Simulation summary

Task: estimate the DFT (r2SCAN) result for a neutral Ir-on-Si antisite defect (Ir_Si) in orthorhombic TiIrSi (#62) (24-atom supercell, elemental reference states).
Answer: ΔEf 2.21 eV

Task: estimate the rev-vdW-DF2 result for Sn at the Pd position (Sn_Pd) (11-fold site) in trigonal Pd2Ge (#157) (site fraction 1/18).
Answer: density of states within about 0.4 eV of the Fermi energy 0.250 states/eV per atom

Task: estimate the MS0 result for 6H-BaRuO3 (#194).
Answer: density of states within about 0.4 eV of the Fermi energy 0.622 states/eV per atom

Task: estimate the hybrid DFT (HSE06) result for an orthorhombic Ba2HgSb2(100) slab (#36) (9.7 Å thick film).
Answer: theoretical E_gap 1.35 eV

Task: estimate the hybrid DFT (HSE06) result for triclinic Pd2Si5GeP4 (#1).
Answer: volume per atom 17.2 Å³ per atom

Q: What does hybrid DFT (HSE06) give for a tetragonal CaSnS2(101) slab (#129) (7.6 Å thick film)?
A: The theoretical lowest direct bandgap is 2.222 eV.

Task: estimate the PET-OMat-S (machine-learned potential) result for a neutral Mo vacancy (V_Mo) in hexagonal MoFeGa (#189) (27-atom supercell, elemental reference states).
Answer: ΔEf 1.40 eV

Task: estimate the DFT (r2SCAN) result for an orthorhombic Au8Ag3Al2(010) slab (#65) (22.4 Å thick film).
Answer: density of states within about 0.2 eV of the Fermi energy 0.294 states/eV per atom

Q: What does DFT (r2SCAN) give for TaV2 (P63/mmc)?
A: The volume per atom is 14.9 Å³ per atom.
In experiments on TaV2 (Fd-3m), the volume is 15.29 Å³/atom (diffraction).

Q: What does r2SCAN+D3(BJ)-ATM give for the (111) surface of Pd6Zn2B (Fm-3m) (9.1 Å film) (remark: doubtful)?
A: The density of states within about 0.2 eV of the Fermi energy is 0.233 states/eV per atom.

Q: What does HSE06+D3(BJ) give for N substituting for S (site 4 of 6) in ZrSn4S6Se4 (P3m1) (1 in 18)?
A: The theoretical largest energy gap near the Fermi level is 1.136 eV, the theoretical HOMO-LUMO energy gap ΔEHL is 1.136 eV, the net spin magnetic moment per cell is 1 Bohr magnetons and the maximum atom-resolved spin moment is 0.778 Bohr magnetons.

Task: estimate the DFT (PBEsol) result for FePtCuNi2 (Pm).
Answer: volume per atom 12.0 Å³ per atom

Task: estimate the DFT (LDA) result for monoclinic LaRuSi2 (#11).
Answer: density of states within about 0.4 eV of the Fermi energy 0.440 states/eV per atom

Q: What does r2SCAN+SOC give for a neutral La vacancy (V_La) (next to 12 Cu and 4 La) in trigonal La3Cu8Zn (#156) (supercell size: 36 atoms)?
A: The density of states within about 0.4 eV of the Fermi energy is 0.513 states/eV per atom.

Task: estimate the HSE12s result for a rhombohedral BaTiH4(11-20) slab (#166) (5.2 Å thick film) (remark: doubtful).
Answer: theoretical lowest direct bandgap 0.250 eV

Q: What does SG4 give for a tetragonal Sr2PdGa10(101) slab (#139) (8.6 Å thick film)?
A: The vacuum work function is 3.86 eV.

Q: What does optB88-vdW give for Al substituting for Ni (next to 1 Co, 1 Ge, 7 Ni and 4 Si) in CoNi7Si2Ge2 (Pm) (1 in 14) (remark: doubtful: it includes the strain energy of another functional's geometry)?
A: The substitution energy is 0.68 eV.

Q: What does DFT (r2SCAN) give for Li at the Cu position (Li_Cu) in cubic RuCu3Al8 (#221) (site fraction 1/6)?
A: The substitution energy is 1.31 eV.

Q: What does hybrid DFT (HSE06) give for a rhombohedral In3Ga2PSb4(11-20) slab (#160) (4.4 Å thick film)?
A: The ionization potential (IP) is 5.37 eV.

Q: What does MACE-MPA-0 (machine-learned potential) give for hexagonal La3MnGaS7 (#173) (remark: not the ground state)?
A: The B0 is 49 GPa.

Q: What does hybrid DFT (HSE06) give for a neutral Fe vacancy (V_Fe) in orthorhombic FeCl4 (#65) (supercell size: 40 atoms)?
A: The theoretical largest energy gap near the Fermi level is 0.462 eV, the theoretical HOMO-LUMO energy gap ΔEHL is 0.462 eV, the net spin magnetic moment per cell is 4 Bohr magnetons and the maximum atom-resolved spin moment is 3.542 Bohr magnetons.

Task: estimate the hybrid DFT (HSE06) result for monoclinic CsLiPbSe2 (#12).
Answer: theoretical lowest direct bandgap 2.279 eV

Q: What does hybrid DFT (HSE06) give for a tetragonal CuZn2Al(100) slab (#139) (5.6 Å thick film) (remark: doubtful: it includes the strain energy of another functional's geometry)?
A: The surface energy is 1.05 J/m2.

Task: estimate the HISS result for a rhombohedral YNi4ZnSn2(11-20) slab (#166) (6.3 Å thick film) (remark: doubtful: it includes the strain energy of another functional's geometry).
Answer: surface energy 1.44 J/m2